Calculated properties

Crystal & Space group & System & Theory & Remark & Result & observed \\
\hline
orthorhombic Ga$_3$AsBi$_2$(010) surface & Imm2 & 6.5 Å film & GGA-PBEsol & - & ⟨d$_{NN}$⟩ 2.580 Å; film thickness measured between the outermost atomic centers 4.882 Å; minimum distance between any two atoms 2.486 Å & - \\
trigonal Sn$_2$S$_2$SeTe & P3m1 & As$_{S}$ defect (site 1 of 2), 25% As & PBE+D3(BJ) & - & DOS within ~0.4 eV of E$_F$ 0.413 states/eV per atom & - \\
orthorhombic Au$_2$O$_3$(010) surface & Fdd2 & 13.0 Å film & GGA-PBE & - & ⟨d$_{NN}$⟩ 1.992 Å; film thickness measured between the outermost atomic centers 11.75 Å; minimum distance between any two atoms 1.962 Å & - \\
cubic NiVSi(110) surface & F-43m & 5.8 Å film & r²SCAN & doubtful & DOS within ~0.2 eV of E$_F$ 0.436 states/eV per atom; electron spin polarization in an energy window around E$_F$ -12.05 %; maximum local spin moment 1.411 μ_B & - \\
chalcopyrite MgSiP$_2$(110) surface & - & 12.2 Å film & GGA-PBEsol & - & γ$_{surf}$ 0.88 J/m² & - \\
tetragonal Ta$_2$HfO$_6$(100) surface & I4/mmm & 7.1 Å film & revPBE & - & DOS within ~0.2 eV of E$_F$ 0.153 states/eV per atom & - \\
rhombohedral GeSb$_2$Te$_4$ & R3m & - & LDA & - & volume per atom 29.9 Å³ per atom & - \\
triclinic Ga$_4$InAlP$_3$As$_3$ & P1 & - & r²SCAN & - & G$_{Hill}$ 46.97 GPa; E$_{Hill}$ 117.0 GPa; largest normal-mode wavenumber at the simulation cell's Brillouin-zone center 398.8 cm⁻¹; E$_{mix}$ (ref. In$_2$Ga$_4$P$_3$As$_3$ and Al$_2$Ga$_4$P$_3$As$_3$, both P1) 9.682 meV per atom; ν$_{VRH}$ 0.246; Vickers hardness (empirical model) 7.093 GPa & - \\
zinc-blende GaP(110) surface & - & 13.6 Å film & HSE06@PBE & - & valence band maximum below the vacuum level 5.74 eV & ionisation energy = 6.01 eV ((110) face) \\
double perovskite ReBa$_2$LiO$_6$(110) surface & Fm-3m & 5.7 Å film & MACE-MPA-0+D3(BJ) (machine-learned potential) & - & γ$_{surf}$ 0.91 J/m² & - \\
cubic NiCo$_3$Si$_8$ & Pm-3m & V$_{Co}^{×}$ defect, 24-atom cell, from the pure elements & r²SCAN & - & defect formation energy 2.84 eV & - \\
rhombohedral ZnCuSe$_2$(11-20) surface & R3m & 5.8 Å film & GGA-PBEsol & - & γ$_{surf}$ 0.55 J/m² & - \\
RhCo2 & Immm & (001) surface, 15.4 Å film & LDA & doubtful: it includes the strain energy of another functional's geometry & γ$_{surf}$ 2.79 J/m² & - \\
ordered Ni$_2$Ge$_{0.5}$Si$_{0.5}$ & - & (010)-oriented film, about 10 Å thick (on the ordered crystal's own axes), with Sn for the outermost Ge & GGA-PBEsol & - & ⟨d$_{NN}$⟩ 2.321 Å; geometric thickness (center to center of the outermost atoms) 10.03 Å; distance from a substituted site to the nearest host atom in the film 2.537 Å & - \\
rhombohedral AlYO$_3$ & R-3c & Cd$_{Al}$ defect, 25% Cd & revPBE & - & cell spin magnetic moment 1 μ_B; maximum local spin moment 0.114 μ_B & - \\
RuCuAl4 & I422 & (100) surface, 6.0 Å film & PET-OMAD-S (machine-learned potential) & - & γ$_{surf}$ 1.85 J/m² & - \\
Be6ZnCdO8 & Imm2 & - & PBE+D3 & - & calculated band gap E$_g$ 2.90 eV & - \\
trigonal GeSi$_4$C(11-20) surface & P3m1 & 7.2 Å film & GGA-PBE & doubtful: it includes the strain energy of another functional's geometry & γ$_{surf}$ 0.81 J/m² & - \\
monoclinic ordered Sc$_{0.6}$Al$_{0.4}$N(100) surface & C2/m & 8.8 Å film & GGA-PBEsol & - & calculated minimum direct energy gap 0.974 eV & - \\
orthorhombic Zn$_2$CdMg$_2$Te$_5$(010) surface & Imm2 & 6.7 Å film & LDA & doubtful: it includes the strain energy of another functional's geometry & γ$_{surf}$ 0.46 J/m² & - \\
tetragonal BiThSe(100) surface & P4/nmm & 10.8 Å film & r²SCAN & - & ⟨d$_{NN}$⟩ 3.043 Å; film thickness measured between the outermost atomic centers 9.811 Å; minimum distance between any two atoms 2.881 Å & - \\
α-GaF$_3$ & - & - & SevenNet-0 (machine-learned potential) & - & formation energy per atom -2.58 eV/atom & formation enthalpy = -3.0134 eV/atom (298 K) \\
3C-SiC & F-43m & Al substituting for Si, 1 in 27 & GGA-PBE & - & ΔE$_{sub}$ 1.68 eV & - \\
Ti3IrSi4 & Pm & - & PET-MAD-S 1.6 (machine-learned potential) & - & formation energy per atom -0.65 eV/atom & - \\
rhombohedral AlGaPSb & R3m & - & PET-MAD-S 1.6 (machine-learned potential) & - & formation energy per atom -0.22 eV/atom & - \\
rhombohedral Zn$_{17}$Lu$_2$ & R-3m & - & r²SCAN & - & volume per atom 15.1 Å³ per atom & volume = 15.85 Å³/atom (diffraction) \\
chalcopyrite CuGaSe2 & I-42d & Zn substituting for Ga, 1 in 8 & GGA-PBE & doubtful: it includes the strain energy of another functional's geometry & ΔE$_{sub}$ 0.47 eV & - \\
tetragonal Mg$_2$NaKF$_6$ & P4/mmm & O$_{F}$ defect (2-fold site), 8.33% O & mBJ & - & calculated max. energy gap near E$_F$ 7.042 eV; calculated occupied-unoccupied gap 0.000 eV & - \\
cubic ordered Zr$_{0.25}$Ti$_{0.75}$N & Pm-3m & vanadium substitutional on zirconium, 1 in 4 & r²SCAN & - & ΔE$_{sub}$ 1.01 eV & - \\
GaSe & - & isolated sheet & HSE06@PBE & - & valence band maximum below the vacuum level 6.29 eV & - \\
4H-ZnS(10-10) surface & - & 10.0 Å film & GGA-PBE & - & γ$_{surf}$ 0.51 J/m² & - \\
Zn5SSe2Te2 & Cm & neutral Zn vacancy (next to 4 Te), 30-atom cell, from the pure elements & r²SCAN+D3(BJ)-ATM & doubtful: it includes the strain energy of another functional's geometry & defect formation energy 1.93 eV & - \\